Calculations on TiInO3 [R3c] with DFT-LDA yield a density of states within about 0.2 eV of the Fermi level of 0.543 states/eV per atom. With DFT (PBE), we obtain for Zn₃STe₂ [Cm] ((010)-plane biaxial strain: +1.5%) a theoretical smallest direct gap of 0.503 eV. With DFT (PBE), we obtain for SnGeSiN₄ [Pm] (remark: doubtful: it includes the strain energy of another functional's geometry) a formation energy of -0.14 eV per atom. With DFT-LDA, we obtain for InS (indium monosulfide) [P6₃/mmc] a volume of 24.9 Å³ per atom. In the lab, InS (Pnnm) shows a volume of 23.29 Å³/atom (diffraction). With DFT-LDA, we obtain for Zn₅Ge [R32] a density of states within about 0.2 eV of the Fermi level of 0.226 states/eV per atom. Calculations on ordered W₀.₅Mo₀.₅SeTe [P2₁/m] ((001)-plane biaxial strain: -1.6%) with PBE+D3(BJ) yield a longest distance from Se to its first shell of neighbours of 2.645 Å and a strain normal to the (001) plane of 1.997 %. Calculations on GeTiO₄ [P6₃mc] with LDA+U yield a theoretical band gap of 4.34 eV. With DFT-LDA, we obtain for a 2D slab of AuCl (gold(I) chloride) (same cell size and shape as AuBr) an electron affinity of 3.65 eV. Calculations on a 2D slab of BiSbSeTe₂ (+2% in-plane biaxial strain) with rSCAN yield an electron effective mass of 0.11 electron masses. Calculations on Mo₃ReS₈ [Pmm2] with PBE+D3(BJ) yield a lattice constant a of 3.134 Å, a lattice constant b of 12.05 Å, a lattice constant c of 5.451 Å, a density of 5.894 g/cm³, a mean distance to the nearest neighbour of 2.392 Å and a shortest distance from Mo to its first shell of neighbours of 2.397 Å. With TPSS, we obtain for LiPtCdGa [F-43m] a density of states within about 0.2 eV of the Fermi level of 0.295 states/eV per atom and a mean Fermi velocity of 10.85 10⁵ m/s. Calculations on Mg₆ZnO₇ [R3̄m] (under uniaxial strain of +2% in the [112̄0] direction) with MACE-MPA-0 (machine-learned potential) yield an energy relative to the unstrained cell of 3.038 meV/atom and a uniaxial stress, positive in tension of 4.920 GPa.